C4H6N10 (P21/c): calculated and measured properties

Volume. Calculations give 9.026 Å³/atom with rVV10, 8.916 Å³/atom with r²SCAN+D3(BJ) and 8.79 Å³/atom with r²SCAN+rVV10. Experiment gives 9.22 Å³/atom (193 K, diffraction).